| Formula | Space group | Case | Theory | Remark | Average volume per atom [Å³ per atom] | observed |
|---|---|---|---|---|---|---|
| As1 Ga1 In1 P1 | Pmm2, orthorhombic | -3.6% uniaxial strain along [001] | DFT-PBEsol | - | 23.7 | - |
| ordered AlP₀.₇₅As₀.₂₅ | P-4m2, tetragonal | +1% biaxial strain in the (001) plane | DFT-r2SCAN | - | 21.3 | - |
| Ag1 Ca1 Cl1 S1 | R-3m, rhombohedral | - | HSE06+D3 | - | 23.4 | - |
| MnIr | Pmma | - | DFT-r2SCAN | not the ground state; doubtful | 12.3 | MnIr (P4/mmm): volume 13.53 Å³/atom (diffraction) |
| As2 In6 P3 Sb1 | Pmm2, orthorhombic | - | r²SCAN+D3(BJ) | - | 27.7 | - |
| Ga1 Ti5 | Cmmm, orthorhombic | +3% uniaxial strain along [001] | DFT-HSE06 | - | 16.7 | - |
| Ag1 Cu1 Sb2 | Amm2, orthorhombic | - | DFT-r2SCAN | - | 23.6 | - |
| Ga1 Nb2 Sb2 Sn1 | P-4m2, tetragonal | - | DFT-r2SCAN | - | 20.4 | - |
| Ba1 O4 W1 | I4₁/amd, tetragonal | - | DFT-PBEsol | - | 18.9 | - |
| Mo1 P3 V2 | R32, rhombohedral | - | DFT-PBEsol | - | 13.4 | - |
| ordered Mg₀.₇₅Hg₀.₂₅O | Cmmm, orthorhombic | - | SevenNet-l3i5 (machine-learned potential) | - | 11.2 | - |
| I4 Sc2 Se1 | I4/mmm, tetragonal | - | optB88-vdW | - | 31.1 | - |
| ordered Sr₀.₇₅Ca₀.₂₅S | Pm-3m, cubic | - | r²SCAN+D4+SOC | - | 26.3 | - |
| S2 Se1 Te1 Zn4 | Cm, monoclinic | +2.4% uniaxial strain along [100] | DFT-HSE06 | - | 23.1 | - |
| In1 Sb1 | Cmcm, orthorhombic | +2.4% biaxial strain in the (010) plane | r²SCAN-L | - | 30.0 | unstrained In1 Sb1 (F-43m): volume 33.98 Å³/atom (diffraction) |
| B19 MoIr | Pmma, orthorhombic | -1% biaxial strain in the (001) plane | HSEsol+SOC | - | 14.1 | unstrained MoIr (Pmma): volume 14.64 Å³/atom (diffraction) |
| ringwoodite (Mg₂SiO₄) | - | +2% biaxial strain in the (110) plane | rigid-ion Morse (force field) | - | 9.9 | unstrained Mg2SiO4 (Fd-3m): volume 9.36 Å³/atom (diffraction) |
| Nb1 Se4 Y1 | C2/c, monoclinic | +2% biaxial strain in the (010) plane | DFT-HSE06 | - | 25.2 | - |
| Al2 As3 B2 N1 | C2, monoclinic | - | DFT-HSE06 | - | 14.7 | - |
| La1 Lu3 O6 | Pmn2₁, orthorhombic | -1% biaxial strain in the (100) plane | SevenNet-0 (machine-learned potential) | - | 12.7 | - |
| HfTiMnCo | P4mm | - | HSE03 | - | 14.2 | - |
| V2NiSi | P4/mmm | - | SevenNet-l3i5 (machine-learned potential) | - | 12.2 | - |
| half-Heusler ZrRhSb | - | - | vdW-DF3-opt1 | - | 20.6 | - |
| MgNb2Si2 | P4/mbm | - | SOGGA | - | 15.7 | - |
| Cu1 Ga1 Zn2 | P4/mmm, tetragonal | - | DFT-HSE06 | - | 14.8 | - |
| Mg2 Pb1 Se4 Sn1 | Pmm2, orthorhombic | - | MACE-MPA-0 (machine-learned potential) | - | 25.2 | - |
| KCaI2Br | Cmcm | - | mBEEF | - | 39.3 | - |
| ordered Ti₀.₅Hf₀.₅Cr₂ | F-43m, cubic | - | DFT-r2SCAN | - | 13.9 | - |
| ordered In₀.₅Ga₀.₅P | P3m1, trigonal | -1.5% uniaxial strain along [1-100] | DFT (LDA) | - | 22.0 | - |
| Hg7 Se3 Te4 | R3m, rhombohedral | - | DFT-HSE06 | - | 32.8 | - |
| RaSrMgMoO6 | F-43m | - | PET-MAD-S 1.6 (machine-learned potential) | - | 13.0 | - |
| Ba1 Ga1 Pd1 Sr1 | R3m, rhombohedral | at 6 GPa | vdW-DF | - | 26.2 | - |